First-principles data

TaSi3C3Sn in P3m1
functional: PET-OMAD-S (machine-learned potential)
atomic volume: 13.7 A^3/atom

lead calcium iron oxide PbCaFe₂O₆ in P4/mmm
functional: SevenNet-l3i5 (machine-learned potential)
atomic volume: 11.7 A^3/atom

Ba₂SiVS₆ in P3̄m1, at the lattice parameters of Ba₂TiVS₆
functional: DFT-PBE
density of states within about 0.2 eV of the Fermi energy: 0.401 states/eV per atom

Nb2FeNiS2 in Pm
functional: DFT-PBE
remark: doubtful
atomic volume: 14.8 A^3/atom

intermetallic MnCo₆Pt in P4/mmm, -2% axial strain in the [110] direction
functional: DFT-PBEsol
remark: doubtful
mean strain normal to the load axis: 0.487 %

CaMgOS in R3m
functional: DFT-PBEsol
calculated Eg: 2.09 eV

yttrium scandium gallium nitride YScGaN₃ in P3m1
functional: B3LYP
calculated min. direct gap: 3.402 eV

LiH2AlCO5 in Imma
functional: MACE-MPA-0 (machine-learned potential)
ΔHf: -2.01 eV atom⁻¹

CuIr in P-6m2
functional: SCAN
ΔHf: 0.13 eV atom⁻¹

NbN in I41md
functional: DFT-r2SCAN
bulk modulus B0: 332 GPa
experimental value: NbN (hexagonal epsilon, P63/mmc): bulk modulus 373 GPa (ceramic, 300 K, ultrasonic measurements)

Ru2Ge3 in P-4c2
functional: DFT-r2SCAN
calculated Eg: 0.44 eV
experimental value: band gap 0.34 eV (tetragonal high-temperature phase, high-temperature phase, gap derived from resistivity, resistivity vs temperature)

moly disulfide (MoS₂), sheet
functional: DFT (LDA)
calculated min. direct gap: 1.681 eV

lanthanum lutetium aluminum oxide LaLuAl₂O₆ in P3̄m1
functional: DFT-PBEsol
bulk modulus B0: 172 GPa

tin bismuth telluride SnBi₄Te₇ in P3̄m1, (0001)-plane biaxial strain: +2.4%
functional: rev-vdW-DF2
ΔE vs. the undeformed cell: 7.192 meV/atom
mean in-plane stress σ∥ (positive = tensile): 1.371 GPa

Pb2ZnF6 in I4/mmm, at 2.5 GPa
functional: HSE06@PBE
calculated min. direct gap: 6.239 eV

Nb2TiVO8 in Cm, -2.4% biaxial strain in the (001) plane
functional: DFT-HSE06
net magnetization: 0.17 Bohr magnetons per atom